Computed values

SOGGA run on hexagonal intermetallic TaZr₂ (P6/mmm, No. 191) (remark: without LO-TO splitting) finished: maximum zone-center phonon frequency (no LO-TO splitting) = 188 cm-1
r2SCAN+D3(BJ) run on rhombohedral CO₂ (R3̄c, No. 167) (remark: without LO-TO splitting) finished: maximum zone-center phonon frequency (no LO-TO splitting) = 2409 cm-1; vs observed: CO2 (alpha-CO2 (cubic), Pa-3): highest zone-centre phonon 2344 cm⁻¹ (film, 65 K, infrared transmission spectroscopy)
r2SCAN run on D022 TaNi3 (I4/mmm), -3.6% biaxial strain in the (001) plane, other dimensions held (remark: without LO-TO splitting) finished: maximum zone-center phonon frequency (no LO-TO splitting) = 301 cm-1
r2SCAN run on trigonal tin cadmium sulfide SnCdS₂ (P3m1, No. 156) (remark: without LO-TO splitting) finished: maximum zone-center phonon frequency (no LO-TO splitting) = 293 cm-1
PET-OMat-S+D3(BJ) (machine-learned potential) run on La2H2ClI3 (P3m1) (remark: without LO-TO splitting) finished: maximum zone-center phonon frequency (no LO-TO splitting) = 957 cm-1
r2SCAN run on quartz-type GeO₂, biaxially strained by -3% in the (0001) plane (remark: without LO-TO splitting) finished: maximum zone-center phonon frequency (no LO-TO splitting) = 938 cm-1; vs observed: unstrained GeO2 (P3121): highest zone-centre phonon 960 cm⁻¹ (Raman)
LDA run on NiAs-type AlP (P63/mmc), at 8 GPa (remark: without LO-TO splitting) finished: maximum zone-center phonon frequency (no LO-TO splitting) = 466 cm-1
r2SCAN+rVV10 run on tetradymite-type Sb2SeTe2 (R-3m) (remark: without LO-TO splitting) finished: maximum zone-center phonon frequency (no LO-TO splitting) = 184 cm-1; vs observed: highest zone-centre phonon 168 cm⁻¹ (rhombohedral tetradymite-type, 300 K, polarised micro-Raman)